Calculated properties

The (010) surface of FeNiB (space group Ima2) (5.0 Å film) was studied in MACE-MPA-0 (machine-learned potential), where its surface energy per unit area equals 2.9 J/m². trigonal Si2GeSn (space group P3m1, trigonal) was studied in PBE, where its unit-cell edge length a equals 4.093 angstrom, its c-axis length equals 6.821 angstrom, its volumetric mass density equals 4.153 g cm⁻³, its average distance from each atom to its closest neighbor equals 2.478 angstrom and its d_min (non-H atoms only) equals 2.428 angstrom. the monoclinic Ga4AlAs4Sb(010) surface (space group Cm, monoclinic) (4.1 Å thick) was studied in r2SCAN+rVV10, where its electron affinity equals 3.7 eV. Within HSE06@PBE, orthorhombic Ge2N2O (space group Cmc21, orthorhombic) is found to have a calculated band-gap energy of 4.0 eV. Neutral antisite B on the Ga sublattice (site 1 of 2) in monoclinic Ga2BP3 (space group Cc, monoclinic) (36-site supercell, all Δμ = 0 relative to the elemental phases) was studied in PBE+D3(BJ) (remark: doubtful: it includes the strain energy of another functional's geometry), where its defect formation enthalpy ΔH_f equals 0.5 eV. epsilon-Ag3Sn was studied in LDA, where its average DOS within approximately ±0.2 eV of the Fermi level equals 0.255 states/eV per atom. Within HSE06, a sheet of AgInCl4 (space group C2/m) (1 layer) is found to have a calculated band-gap energy of 3.5 eV. Within LDA, Au substituting for Ru in orthorhombic Ru2NiAl3 (space group Cmmm, orthorhombic) (12.5% Au doping, +0.75% biaxial strain in the (001) plane) is found to have an average DOS within approximately ±0.4 eV of the Fermi level of 0.255 states/eV per atom. The (11-20) surface of alpha-LiGaO2 (space group R-3m) (8.7 Å film) was studied in PBEsol, where its surface energy per unit area equals 1.6 J/m². the orthorhombic HfTiNbN3(010) surface (space group Imm2, orthorhombic) (8.7 Å thick) was studied in MACE-MPA-0 (machine-learned potential), where its surface energy per unit area equals 1.2 J/m². Within r2SCAN, Sb substituting for Si in willemite-II Si3N4 (1/12 substitution) (remark: doubtful) is found to have a net spin magnetic moment per cell of 1 μ_B. orthorhombic AlBN2 (space group Pmc21, orthorhombic) was studied in r2SCAN, where its V/N equals 8 Å³ per atom. As substituting for O (next to 3 Ga and 1 In) in hexagonal InCuGa2O4 (space group P-6m2, hexagonal) (6.25% As doping) was studied in PBEsol, where its doped-site bond distance d_avg, averaged over the 4 nearest neighbours equals 2.711 angstrom and its change in average atomic volume equals 9.484 %. The (100) surface of In3As2Sb (space group I-4m2) (4.4 Å film) was studied in SCAN (remark: doubtful: it includes the strain energy of another functional's geometry), where its surface energy per unit area equals 0.4 J/m². Within PBE+D3(BJ), a nanosheet of monoclinic Sb4Se3Te3 (space group C2/m, monoclinic) (2-layer-thick film) is found to have a valence band maximum below the vacuum level of 4.9 eV. Within revTPSS, a neutral native F interstitial in trigonal K2GeF6 (space group P-3, trigonal) (27-site supercell, all Δμ = 0 relative to the elemental phases) (remark: doubtful: it includes the strain energy of another functional's geometry) is found to have a defect formation enthalpy ΔH_f of 1.3 eV. The (11-20) surface of breithauptite (NiSb) (space group P63/mmc, hexagonal) (5.9 Å thick) was studied in PBE, where its average DOS within approximately ±0.4 eV of the Fermi level equals 0.737 states/eV per atom. Within PBE, the trigonal SnC(11-20) surface (space group P3m1, trigonal) (5.4 Å thick) is found to have a surface energy per unit area of 0.8 J/m². Sr substituting for Ca in rorisite (CaFCl) (space group P4/nmm, tetragonal) (1/8 substitution) was studied in r2SCAN, where its calculated widest gap in the density of states around E_F equals 6.288 eV and its calculated occupied-unoccupied gap equals 6.288 eV. Within PET-OMat-S (machine-learned potential), the (001) surface of IrCo4 (space group C2/m) (16.1 Å film) is found to have a surface energy per unit area of 2.7 J/m². Within PBE, rhombohedral HfZrC2 (space group R-3m, rhombohedral) is found to have an average DOS within approximately ±0.2 eV of the Fermi level of 0.145 states/eV per atom. Vanadium substituting for Ti in orthorhombic Ba2ZrTiO6 (space group Pmm2, orthorhombic) (1/4 substitution) was studied in r2SCAN, where its unit-cell edge length a equals 4.120 angstrom, its b lattice parameter equals 8.103 angstrom, its c-axis length equals 4.178 angstrom, its doped-site bond distance d_avg, averaged over the 5 nearest neighbours equals 1.956 angstrom and its change in average atomic volume equals -0.279 %. Within r2SCAN, monoclinic In3PAsSb (space group Cm, monoclinic) is found to have a V/N of 30 Å³ per atom. the trigonal In3PSb2(11-20) surface (space group P3m1, trigonal) (9.1 Å thick) was studied in PBE, where its electron affinity equals 4.0 eV. Within PBEsol, the (100) surface of TiGeSb (space group P4/nmm) (9.2 Å film) is found to have a surface energy per unit area of 1.5 J/m². Within PBEsol, hexagonal NbCrGe (space group P-62m, hexagonal) is found to have an average DOS within approximately ±0.2 eV of the Fermi level of 0.563 states/eV per atom. Within HSE06@PBE, the orthorhombic InAl2P3(100) surface (space group Imm2, orthorhombic) (5.9 Å thick) is found to have an electron affinity of 4.7 eV. Experiment gives Co (hcp, P63/mmc) a work function of 5.1 eV ((0001) face, 300 K, photoemission). Within rVV10, the dhcp Co(0001) surface (18.2 Å thick) is found to have a work function Φ of 5.2 eV. A nanosheet of monoclinic Mo3S4Te2 (space group Cm, monoclinic) (1-layer slab) was studied in PBE+D3(BJ), where its average distance from each atom to its closest neighbor equals 2.470 angstrom, its thickness excluding van der Waals radii equals 3.551 angstrom, its unit-cell edge length a equals 3.269 angstrom and its b lattice parameter equals 16.86 angstrom. A nanosheet of tetragonal BiOI (2-layer-thick film) was studied in PBE+D3(BJ), where its electron affinity equals 4.7 eV. Within PBEsol, the (010) surface of PtInSn (space group Pmmn) (4.5 Å film) is found to have an average DOS within approximately ±0.2 eV of the Fermi level of 0.465 states/eV per atom. Within HSE06@PBE, a neutral Cl vacancy defect in monoclinic NbS2Cl2 (space group C2/m, monoclinic) (periodic cell with 30 atoms) is found to have a calculated occupied-unoccupied gap of 1.200 eV, a net spin magnetic moment per cell of 1 μ_B and a maximum spin magnetic moment on a single atom of 0.488 μ_B.